With PBEsol, we obtain for a neutral native Nb interstitial (Nbᵢ) in TaNbN [No. 164] (cell size N_atoms = 24) a near-Fermi-level density of states (DOS, window half-width ≈ 0.4 eV) of 0.482 states/eV per atom. With HSE06, we obtain for a Ta-for-W substitution (Ta_{W}) in CuWO₄ [No. 14] (1 of 4 replaced) (remark: not the ground state) a theoretical largest eigenvalue gap in the neighborhood of the Fermi level of 0.842 eV, a theoretical energy separation between the highest filled and lowest empty states of 0.842 eV, a total spin moment per cell of 5 Bohr magnetons and a highest spin moment of any atom of 1.084 Bohr magnetons. When undoped CuWO4 (triclinic, wolframite-related, P-1) is measured, the band gap is 2.3 eV (300 K, optical absorption). Calculations on Si substituting for Ga (site 2 of 3) in Ga3AlAs2Sb2 [P1] (1 in 12) with r2SCAN yield a theoretical energy separation between the highest filled and lowest empty states of 0.000 eV. Calculations on the MgZrRh (0 0 1) surface [No. 62] (film 8.2 angstroms in thickness) with r2SCAN yield a mean nearest-neighbour distance of 2.582 Å, a vertical distance between the film's topmost and bottommost nuclei of 7.968 Å and a shortest interatomic distance d_min of 2.508 Å. With PBEsol, we obtain for the HfMn₂ (10-10) surface [No. 194] (film 4.2 angstroms in thickness) a net magnetic moment μ of 1.19 Bohr magnetons per atom. With HSE06, we obtain for a neutral O vacancy (site 1 of 8) in CaLa3Ti4O12 [Pm] (40-atom cell) a near-Fermi-level density of states (DOS, window half-width ≈ 0.4 eV) of 0.306 states/eV per atom. Calculations on the Zr₃InC (1 1 0) surface [No. 12] (film 8.4 angstroms in thickness) with LDA yield a work function of 3.67 eV. With r²SCAN+D3(BJ), we obtain for the Rb₂CuAuCl₆ (1 0 0) surface [No. 139] (film 10.5 angstroms in thickness) a γ_surf of 0.26 J/m². With r2SCAN, we obtain for a neutral In vacancy (V_{In}) (12-fold site) in ScAuIn₅ [No. 123] (28-atom simulation cell, with respect to the elemental phases) a formation energy of -0.01 eV. Calculations on the TiPtAuCu (1 0 0) surface [No. 119] (film 11.7 angstroms in thickness) with r2SCAN yield a γ_surf of 1.88 J/m². Calculations on a Mo-for-Pd substitution (Mo_{Pd}) in L12 PdCu₃ [No. 221] (Mo doping level: 12.5%) with HSE06 yield a near-Fermi-level density of states (DOS, window half-width ≈ 0.4 eV) of 0.333 states/eV per atom. With PBEsol, we obtain for a neutral Pd vacancy (site 1 of 4) in MoPd9Ag2 [P4/mmm] (24-atom cell, from the pure elements) a formation energy of 1.86 eV. With SevenNet-l3i5 (machine-learned potential), we obtain for Zr2TiN2 [C2/m] an E_f of -1.47 eV atom⁻¹. Calculations on the V₂NiCu (1 1 0) surface [No. 123] (film 5.3 angstroms in thickness) with r2SCAN yield a γ_surf of 2.58 J/m². Calculations on Co₇Pd₂Ni [No. 156] with PET-OMat-S (machine-learned potential) yield a polycrystalline shear modulus in the Voigt-Reuss-Hill approximation of 84.12 GPa, an E_Hill of 218.0 GPa, an elastic stiffness coefficient c11 of 305.9 GPa, an elastic stiffness coefficient c12 of 132.7 GPa, an elastic stiffness coefficient c13 of 100.7 GPa and an elastic stiffness coefficient c33 of 321.6 GPa. Calculations on Zn₃HgV₄O₁₄ [No. 5] with HSE06 (remark: doubtful: it includes the strain energy of another functional's geometry) yield an enthalpy of mixing ΔH_mix from the C2/m end members Zn₂V₂O₇ and Hg₂V₂O₇ of 4.013 meV/atom.